V₂ZnK₂O₇ (P4₂/mnm) / r2SCAN+U / cell volume per atom: 16.5 Å³ per atom
Tm9Cr3Sb4O28 (P2) / r2SCAN+U / cell volume per atom: 12.0 Å³ per atom
Bi₄Ba₃O₁₂ (Im3̄m) / PBEsol / cell volume per atom: 16.4 Å³ per atom
low cristobalite (SiO₂) / HSE06 / cell volume per atom: 15.1 Å³ per atom; vs measured: volume 14.40 Å³/atom (338 K, diffraction)
GaIn₈Ag₃ (C2) / PBEsol / cell volume per atom: 22.8 Å³ per atom
BaWO3F2 (P21) / HSE06 / cell volume per atom: 16.8 Å³ per atom
ZnNb₃Hf (I4mm) / r²SCAN / cell volume per atom: 18.0 Å³ per atom
Ga₃Pt₂ (P6₃/mmc) / PBEsol / cell volume per atom: 16.9 Å³ per atom; vs measured: Ga3Pt2 (P-3m1): volume 15.95 Å³/atom (diffraction)
Ni5Ti3O12 (R-3) / r2SCAN+U / cell volume per atom: 9.9 Å³ per atom
BiTlSb (P6̄m2) / r2SCAN+rVV10 / cell volume per atom: 30.0 Å³ per atom
CdZnGeSe4 (I-4) / r²SCAN / cell volume per atom: 25.6 Å³ per atom
CuMgSb (I4̄c2) / r²SCAN / cell volume per atom: 19.6 Å³ per atom; vs measured: CuMgSb (F-43m): volume 19.55 Å³/atom (diffraction)
Mg9GaO8 (P-3m1) / r²SCAN / cell volume per atom: 10.2 Å³ per atom
RhFe₃O₆ (R3) / r2SCAN+U / cell volume per atom: 10.3 Å³ per atom
Cu₁₀Zr₇ (Cmce) / r²SCAN / cell volume per atom: 16.1 Å³ per atom
Be₂Pt (I4/mmm) / r²SCAN / cell volume per atom: 10.4 Å³ per atom
InCdPS (P3m1) / HSE06 / cell volume per atom: 23.7 Å³ per atom
Pt2Se3 (R-3m) / rev-vdW-DF2 / cell volume per atom: 20.2 Å³ per atom
Ge₅P₁₂S₅ (Pm) / r2SCAN+rVV10 / cell volume per atom: 21.3 Å³ per atom
YTa3N6 (P21/m) / r²SCAN / cell volume per atom: 11.3 Å³ per atom
Ba₉O₈ (I4/mmm) / r2SCAN+rVV10 / cell volume per atom: 22.4 Å³ per atom
Nb4CoNi (P4/mcc) / r²SCAN / cell volume per atom: 15.5 Å³ per atom
Be₂LiCsI₄Br₂ (P1) / r2SCAN+rVV10 / cell volume per atom: 33.4 Å³ per atom
Cr₃Fe₅Bi₈O₂₄ (P1) / r2SCAN+U / cell volume per atom: 12.2 Å³ per atom
FeO (I-4m2) / r2SCAN+U / cell volume per atom: 12.0 Å³ per atom; vs measured: FeO (R-3m): volume 10.05 Å³/atom (10 K, diffraction)
Al₄CdP₄S (I4̄) / r²SCAN / cell volume per atom: 21.3 Å³ per atom
LiNbO3-type ZnTiO3 (R3c) / r²SCAN / cell volume per atom: 10.2 Å³ per atom
GeSb₂Te₄ (C2/m) / r2SCAN+rVV10 / cell volume per atom: 31.7 Å³ per atom
ScTlS₂ (P6₃/mmc) / r²SCAN / cell volume per atom: 23.2 Å³ per atom
Ba2HfTiO6 (Fm-3m) / r²SCAN / cell volume per atom: 13.6 Å³ per atom
AlSb / HSE06 / cell volume per atom: 29.4 Å³ per atom; vs measured: volume 28.86 Å³/atom (diffraction)
Ti₂Sc₂O₇ (Cm) / r²SCAN / cell volume per atom: 12.3 Å³ per atom